Calculated properties

HSE06@PBE gives the (010) face of orthorhombic ordered Hf0.75Zr0.25O2 (#71) (film thickness 10.3 Å) a calculated lowest direct bandgap of 4.621 eV.
As measured, Bi2Te3 (R-3m) has a smallest direct gap of 0.18 eV. HSE06@PBE gives Bi2Te3 (R-3m) a calculated lowest direct bandgap of 0.514 eV.
Experiment gives GaP (wurtzite, P63mc) a band gap of 2.13 eV (nanostructure, 4 K). HSE06@PBE gives the (10-10) face of 2H-GaP (film thickness 13.4 Å) a calculated lowest direct bandgap of 2.228 eV.
r2SCAN gives a sheet of Mo2SSe2Te (P21/m) (2 layers) a calculated lowest direct bandgap of 1.444 eV.
HSE06 predicts that trigonal Ag2LiCl2Br (#156) has a calculated lowest direct bandgap of 3.116 eV.
HSE06@PBE gives monoclinic AlNbO4 a calculated lowest direct bandgap of 5.811 eV.
HSE06@PBE predicts that a two-dimensional crystal of monoclinic InNbP2Br2 (#6) (1-layer) has a calculated lowest direct bandgap of 1.451 eV.
PBEsol+D3 predicts that the (100) face of orthorhombic ordered CdS0.8Se0.2 (#44) (film thickness 6.2 Å) has a calculated lowest direct bandgap of 1.711 eV.
PBEsol gives rhombohedral AlInO3 (#161) a calculated lowest direct bandgap of 2.395 eV.
HSEsol predicts that tetragonal SnSi2 (#141) has a calculated lowest direct bandgap of 0.624 eV.
Measurements on Mg0.5Zn0.5O (alloy, P63mc) find a band gap of 4.5 eV (film). PBE0@PBE predicts that tetragonal ordered Mg0.5Zn0.5O (#141) has a calculated lowest direct bandgap of 5.060 eV.
HSE06@PBE predicts that rhombohedral Li2NbBiO6 (#148) has a calculated lowest direct bandgap of 3.231 eV.